Computed values

| Crystal | Space group | Case | Functional | Remark | Result | experiment |
|---|---|---|---|---|---|---|
| CrF2O3Ti | No. 63 | - | PBE+U | - | maximum site-projected spin moment 2.550 μ_B | - |
| B8CrFe | No. 10 | -3% uniaxial strain along [100] | DFT (PBEsol) | doubtful | average DOS within approximately ±0.2 eV of the Fermi level 0.159 states/eV per atom | - |
| hcp rhenium | No. 194 | - | MACE-MPA-0 (machine-learned potential) | - | lowest zone-center optical phonon frequency (negative if imaginary) 72.96 1/cm | - |
| Si4Ta3Zr | No. 25 | at 1.5 GPa | DFT (PBEsol) | - | average DOS within approximately ±0.2 eV of the Fermi level 0.445 states/eV per atom | - |
| L12 Cu3Au | Pm-3m | - | DFT (PBEsol) | - | a-axis lattice constant 3.713 Å; calculated density 12.57 g/cc; average distance from each atom to its closest neighbor 2.626 Å | a = 3.75 Å (L1_2) |
| silver aluminum oxide | No. 123 | on the lattice of AgGaO2 | r2SCAN+D3(BJ) | doubtful | average DOS within approximately ±0.2 eV of the Fermi level 0.094 states/eV per atom | - |
| AuInY | No. 189 | - | DFT (PBE) | doubtful | average DOS within approximately ±0.2 eV of the Fermi level 0.371 states/eV per atom | - |
| cadmium diarsenide | No. 98 | - | HSE06@PBE | - | calculated electronic band gap 0.8 eV | band gap 1.0 eV (tetragonal) |
| Se2TaTe2W | No. 187 | at 2 GPa | rev-vdW-DF2 | - | volume 23 A^3/atom | - |
| ordered Si0.5Ge2.5P4 | No. 9 | - | DFT (PBEsol) | - | mean distance d_avg of the 3 nearest atoms from the P site 2.345 Å | - |
| Hf3O6Sr | No. 155 | - | DFT (PBEsol) | - | volume 13 A^3/atom | - |
| WC-type NbN | P-6m2 | +2% biaxial strain in the (0001) plane | DFT (PBEsol) | - | relative change in the (0001) interplanar spacing -0.684 % | - |
| BaMg4Si3 | No. 123 | - | DFT (PBE) | - | average DOS within approximately ±0.2 eV of the Fermi level 0.162 states/eV per atom; G_Hill 41.80 GPa; isotropic Young's modulus in the Voigt–Reuss–Hill (VRH) scheme 98.72 GPa; stiffness matrix element C11 105.2 GPa; stiffness matrix element C12 23.57 GPa; stiffness matrix element C13 26.68 GPa | - |
| rock-salt LaSb | Fm-3m | - | DFT (PBE) | - | average DOS within approximately ±0.2 eV of the Fermi level 0.131 states/eV per atom | - |
| spinel CdIn2O4 | Fd-3m | +2.4% biaxial strain in the (001) plane | AM05 | doubtful | directionally averaged hole effective mass (harmonic mean) 3.008 m0 | - |
| indium(II) telluride | No. 71 | - | DFT (PBEsol) | - | volume 29 A^3/atom | InTe (Fm-3m): volume 29.22 Å³/atom (diffraction) |
| Cl3HgK | No. 221 | - | WC | - | average DOS within approximately ±0.2 eV of the Fermi level 0.093 states/eV per atom | - |
| InAlNSb | P3m1 | - | DFT (r2SCAN) | - | a-axis lattice constant 3.914 Å; unit-cell parameter c 6.524 Å; calculated density 5.325 g/cc; average distance from each atom to its closest neighbor 2.158 Å | - |
| wurtzite zinc(II) oxide | - | +1.5% uniaxial strain along [0001] | DFT (PBEsol) | - | a-axis lattice constant 3.216 Å; unit-cell parameter c 5.295 Å; calculated density 5.699 g/cc; average distance from each atom to its closest neighbor 1.973 Å; shortest center-to-vertex distance in the Zn coordination polyhedron 1.973 Å; maximum first-shell Zn–neighbour separation r_max 1.980 Å | unstrained ZnO (wurtzite, P63mc): a = 3.249, c = 5.207 Å (300 K); unstrained ZnO (zincite, P63mc): density 5.66 g/cm³ (293 K) |
| CdMoO6Se | - | two-dimensional structure, -3% biaxial strain in its plane | DFT (LDA) | - | E_vac − E_VBM 8.8 eV | - |
| Ge2Sn | No. 187 | +2% biaxial strain in the (0001) plane, other dimensions held | DFT (PBE) | - | energy difference ΔE with respect to the unstrained lattice 7.573 meV per atom; average in-plane normal stress (+ tensile, − compressive) 2.219 GPa | - |
| N8PbSi5 | No. 6 | - | DFT (PBE) | - | calculated smallest valence-to-conduction band gap at the same k-point 1.635 eV | - |
| AgCuNa2O4 | No. 38 | +1.5% biaxial strain in the (100) plane, other dimensions held | SevenNet-0 (machine-learned potential) | - | energy difference ΔE with respect to the unstrained lattice 1.763 meV per atom; average in-plane normal stress (+ tensile, − compressive) 1.205 GPa | - |
| ordered InP0.5Sb0.5 | No. 156 | +1.5% uniaxial strain along [0001] | DFT (PBE) | - | lowest zone-center optical phonon frequency (negative if imaginary) 38.96 1/cm | - |
| cubic titanium(IV) sulfide | No. 227 | +1.5% biaxial strain in the (001) plane | DFT (PBE) | without LO-TO splitting | highest Γ-point phonon frequency 363 1/cm | - |
| hexagonal close-packed aluminium | - | +1% biaxial strain in the (0001) plane | PET-OMat-S (machine-learned potential) | - | lowest zone-center optical phonon frequency (negative if imaginary) 105.0 1/cm | - |
| Co2Fe3Pd5 | No. 12 | +0.8% biaxial strain in the (100) plane | DFT (PBE) | - | volume 14 A^3/atom | - |
| NaLiSc2Se4 | P4/mmm | - | DFT (PBE) | - | calculated density 4.279 g/cc; average distance from each atom to its closest neighbor 2.691 Å; a-axis lattice constant 5.606 Å; unit-cell parameter c 5.381 Å; mean distance d_avg of the 6 nearest atoms from the Se site 2.765 Å | - |
| CdSnO2 | P4mm | on the lattice of MgSnO2 | HSE06@PBE | - | calculated electronic band gap 1.2 eV | - |
| ordered InSe0.5S0.5 | No. 160 | - | r2SCAN+rVV10 | - | ΔHf -0.7 eV per atom | - |
| BrCl5Na6 | No. 65 | -0.5% biaxial strain in the (010) plane | DFT (r2SCAN) | - | directionally averaged hole effective mass (harmonic mean) 1.399 m0 | - |
| Zn4GeSiO8 | I-4 | -0.75% uniaxial strain along [001] | rigid-ion Morse (force field) | - | volume 12 A^3/atom | - |